Computed values

vdW-DF3-opt1 predicts that Mg2CuIn (Cmmm) has a volume of 18.7 Å³/atom.
DFT (LDA) predicts that TiSi2-type titanium digermanide (+1% biaxial strain in the (001) plane) has a calculated band gap of 0.00 eV. In experiments on unstrained TiGe2 (Fddd), the band gap is 0 eV (metallic, no gap).
mTASK gives AgGaSe2 (AGSe) (P4_2/m) (on the lattice of AuGaSe2) a calculated smallest direct gap of 3.593 eV. Experimentally, unstrained AgGaSe2 (I-42d) has a band gap of 1.8 eV (powder, optical band gap).
DFT (LDA) gives GaAl4P2As3 (I-4m2) (+0.75% uniaxial strain along [110]) an energy relative to the unstrained cell of 0.317 meV/atom and a uniaxial stress, positive in tension of 0.641 GPa.
MACE-MPA-0 (machine-learned potential) gives KGaO2 (potassium metagallate) (P6_3/mmc) an elastic constant C44 of 45.04 GPa, a Poisson's ratio (Hill average) of 0.277, a longitudinal speed of sound in a polycrystal of 6.096 km/s, a transverse speed of sound in a polycrystal of 3.383 km/s and an elastic Debye temperature of 482.7 K.
PET-MAD-S 1.6 (machine-learned potential) predicts that ZnSnF6 (zinc hexafluorostannate) (P312) has a bulk modulus of 54 GPa.
DFT-r2SCAN predicts that ordered Rb0.5Li0.5Br (Immm) (+1.5% uniaxial strain along [100], other dimensions held) (remark: without LO-TO splitting) has a highest zone-center phonon of 364 cm-1.
DFT-HSE06 predicts that Mg4AlGa3As4O4 (P1) has a volume of 16.8 Å³/atom.